Computed values

According to AM05, rocksalt TlBr (Fm-3m) has a calculated E_gap of 2.17 eV. Experiment gives TlBr (Pm-3m) a band gap of 2.63 eV (single crystal, luminescence excitation spectra).

At the PBE0@PBE level, SrGa2O4 (Cc) shows a calculated E_gap of 5.43 eV. Measurements on SrGa2O4 (phase not stated) find an optical gap of 4.7 eV (optical absorption).

According to PBE+D3(BJ), WVS2Se2 (P-6m2) has a N(E) within ~0.2 eV of EF of 0.423 states/eV per atom, a near-EF spin polarization of -43.50 % and a maximum site-projected spin moment of 0.669 μB.

According to GW (G0W0 from PBEsol), cubic double perovskite Ba2ZnWO6 has a calculated smallest valence-to-conduction band gap at the same k-point of 4.539 eV.

At the DFT-PBEsol level, ordered W0.5Mo0.5Ge0.5Si1.5 (Pm) (under biaxial strain of -1% in the (001) plane) shows an average volume per atom of 13.5 Å^3/atom.

According to DFT-PBE, ordered Co2Si0.25Ge0.75 (P-6m2) has a magnetic moment of 0.01 μB per atom.

At the PET-MAD-S 1.6 (machine-learned potential) level, LiInTe2 (P3m1) shows a single-crystal elastic constant C44 of 5.12 GPa, a Poisson's ratio (Hill) of 0.332, a speed of sound (longitudinal, polycrystalline) of 2.735 km s⁻¹, a transverse elastic wave velocity in the polycrystal of 1.372 km s⁻¹ and a θD from the mean sound velocity of 143.1 K.

At the DFT-PBEsol level, AgAsO2 (C2/m) shows an average volume per atom of 15.0 Å^3/atom.